crystal; symmetry; system; functional; result; observed
monoclinic PbSn4Te5; C2/m, no. 12; point defect Sb_Sn (site 2 of 2), 1 of 12 replaced; PBEsol; "unit-cell edge length a 7.653 Å; b-axis length 4.398 Å; unit cell dimension c 18.82 Å; ⟨d_NN⟩ (dopant site, 6-fold coordination) 3.099 Å; relative variation of the volume per atom -0.441 %"; -
hexagonal YNi4B; P6/mmm, no. 191; point defect C_B, dopant: C, 16.7%; r2SCAN; "unit-cell edge length a 4.949 Å; unit cell dimension c 6.867 Å; ⟨d_NN⟩ (dopant site, 6-fold coordination) 1.976 Å; relative variation of the volume per atom -0.269 %"; -
orthorhombic YRuRh2C; Cmmm, no. 65; -; r2SCAN; "unit-cell edge length a 5.881 Å; b-axis length 5.889 Å; unit cell dimension c 4.113 Å"; -
trigonal Ca6Pt2Au; P-31m, no. 162; -; r2SCAN; "unit-cell edge length a 7.081 Å; unit cell dimension c 6.733 Å; D_calc 4.700 g cm⁻³; average nearest-neighbour interatomic distance 2.857 Å; average distance d_avg from Pt to the 6 nearest atoms 2.842 Å"; -
cubic TaNbMoMn; F-43m, no. 216; -; r2SCAN; unit-cell edge length a 6.279 Å; -
orthorhombic TiNbGaAl; Pmmm, no. 47; -; r2SCAN; "unit-cell edge length a 3.908 Å; b-axis length 4.009 Å; unit cell dimension c 4.086 Å"; -
tetragonal Ti2MnFePt2Ga2; P-4m2, no. 115; point defect Cu_Mn, 1 of 4 replaced; PBEsol; "unit-cell edge length a 4.253 Å; unit cell dimension c 6.009 Å; ⟨d_NN⟩ (dopant site, 8-fold coordination) 2.625 Å; relative variation of the volume per atom 0.708 %"; -
cubic Fe4PtPd; F-43m, no. 216; point defect Au_Fe, 1 of 16 replaced; PBEsol; "unit-cell edge length a 6.725 Å; ⟨d_NN⟩ (dopant site, 6-fold coordination) 2.471 Å; relative variation of the volume per atom 3.204 %"; -
LaPdAgAl2; Cmme; -; r2SCAN; "unit-cell edge length a 6.264 Å; b-axis length 6.280 Å; unit cell dimension c 10.48 Å"; -
Zn5SSe3Te; R3m; As substituting for S, 1 in 4; r2SCAN; "unit-cell edge length a 4.023 Å; unit cell dimension c 49.85 Å; ⟨d_NN⟩ (dopant site, 4-fold coordination) 2.386 Å; relative variation of the volume per atom 0.381 %"; -
tetragonal CuAuSn; I4/mmm, no. 139; -; r2SCAN; "unit-cell edge length a 4.121 Å; unit cell dimension c 12.78 Å"; -
Mg3Pd; -; (11-20) surface slab, around 12 Å in thickness; PBEsol; "unit-cell edge length a 7.993 Å; b-axis length 8.327 Å; average nearest-neighbour interatomic distance 2.655 Å; vertical height h between the lowest and highest atoms 9.484 Å"; -
orthorhombic La2Ir3RhSi4; C222, no. 21; point defect In_Si (next to 4 Ir and 1 Si), 1 of 12 replaced; r2SCAN; "unit-cell edge length a 5.868 Å; b-axis length 5.869 Å; unit cell dimension c 10.47 Å; ⟨d_NN⟩ (dopant site, 5-fold coordination) 2.654 Å; relative variation of the volume per atom 2.092 %"; -
orthorhombic BaSnS3; Pnma, no. 62; -; HSE06; "unit-cell edge length a 8.596 Å; b-axis length 3.940 Å; unit cell dimension c 14.60 Å; D_calc 4.734 g cm⁻³; average nearest-neighbour interatomic distance 2.649 Å; separation of the closest pair of atoms 2.445 Å"; "a = 8.53, b = 3.93, c = 14.52 Å (on the paper's own axes); BaSnS3 (monoclinic): density 4.14 g/cm³ (experimental)"
AuCu3-type UIn3; -; point defect Al_In, 1 of 24 replaced; PBEsol; "unit-cell edge length a 4.546 Å; ⟨d_NN⟩ (dopant site, 12-fold coordination) 3.180 Å; relative variation of the volume per atom -0.798 %"; -
tetragonal UPS; P4/nmm, no. 129; point defect Br_S, dopant: Br, 25%; PBEsol; "unit-cell edge length a 3.795 Å; unit cell dimension c 7.795 Å; ⟨d_NN⟩ (dopant site, 5-fold coordination) 2.890 Å; relative variation of the volume per atom 5.026 %"; -
orthorhombic Ca2TaPt3Ge4; C222, no. 21; point defect Al_Ge (site 3 of 3), 1 of 12 replaced; r2SCAN; "unit-cell edge length a 5.884 Å; b-axis length 5.888 Å; unit cell dimension c 11.04 Å; ⟨d_NN⟩ (dopant site, 5-fold coordination) 2.600 Å; relative variation of the volume per atom 0.262 %"; -
orthorhombic Sr5Au2Ga; Fmmm, no. 69; -; r2SCAN; "unit-cell edge length a 11.85 Å; b-axis length 11.85 Å; unit cell dimension c 15.52 Å"; -
thallium oxychloride; -; point defect I_Cl in a sheet, 1 of 8 replaced; HSE06; "unit-cell edge length a 3.708 Å; b-axis length 4.183 Å; vertical height h between the lowest and highest atoms 6.146 Å; ⟨d_NN⟩ (dopant site, 2-fold coordination) 2.882 Å; ΔA_atom/A_atom 0.600 %"; -
rhombohedral Ti3AlC; R-3m, no. 166; point defect Mo_Al, 1 of 7 replaced; r2SCAN; "unit-cell edge length a 5.899 Å; unit cell dimension c 7.229 Å; ⟨d_NN⟩ (dopant site, 12-fold coordination) 2.913 Å; relative variation of the volume per atom 0.352 %"; -
tetragonal MoSiC2; P-4m2, no. 115; -; r2SCAN; "unit-cell edge length a 3.131 Å; unit cell dimension c 4.794 Å"; -
Sr3SiO5; I4/mcm; Ba substituting for Sr (8-fold site), 1 in 12; r2SCAN; "unit-cell edge length a 6.917 Å; unit cell dimension c 10.85 Å; ⟨d_NN⟩ (dopant site, 8-fold coordination) 2.727 Å; relative variation of the volume per atom 1.803 %"; -
chalcopyrite copper aluminum disulfide; I-42d, no. 122; point defect Hg_Cu, dopant: Hg, 6.25%; r2SCAN; "unit-cell edge length a 5.338 Å; unit cell dimension c 10.50 Å; ⟨d_NN⟩ (dopant site, 4-fold coordination) 2.686 Å; relative variation of the volume per atom 1.813 %"; -
TaWV2S8; Pmm2; -; rVV10; "unit-cell edge length a 3.259 Å; b-axis length 12.20 Å; unit cell dimension c 5.648 Å"; -